NbVO₅ (space group #62) by GGA-PBEsol -> theoretical band gap Eg 1.92 eV
HfSiC₂ (space group #156) by PBE0@PBE -> theoretical band gap Eg 2.54 eV
cadmium chloride (space group #166), shear strain of +3% between the [0001] and [11̄00] directions by HSE06@PBE -> theoretical band gap Eg 4.66 eV; vs experiment: unstrained CdCl2 (R-3m): band gap 6.4 eV (single crystal, near-normal-incidence reflectance)
Hf₃Zr₂N₅ (space group #12), -3% [100] uniaxial strain, lateral dimensions fixed by r²SCAN -> theoretical band gap Eg 0.00 eV
WMoN₂ (space group #25), (010)-plane biaxial strain: +1%, cell clamped out of plane by DFT-LDA -> theoretical band gap Eg 0.00 eV
ZnHgSeTe (space group #160) by PBE+D3 -> theoretical band gap Eg 0.00 eV
CdBe₃SSe₃ (space group #160) by GGA-PBEsol -> theoretical band gap Eg 2.52 eV
TaMoSe3Te, sheet, -2% biaxial strain in its plane by GGA-PBEsol -> theoretical band gap Eg 0.00 eV
TaNi₃Cu₃Ga (space group #47) by GGA-PBEsol -> theoretical band gap Eg 0.00 eV
InSbTe₃, ultrathin sheet by r²SCAN -> theoretical band gap Eg 0.00 eV
In₂GaP₂Sb (space group #156) by PBE+D4 -> theoretical band gap Eg 0.00 eV
rock-salt ZnO (space group Fm-3m), +1.5% shear strain between [110] and [001] by GGA-PBE -> theoretical band gap Eg 0.68 eV; vs experiment: unstrained ZnO (wurtzite, P63mc): band gap 3.2 eV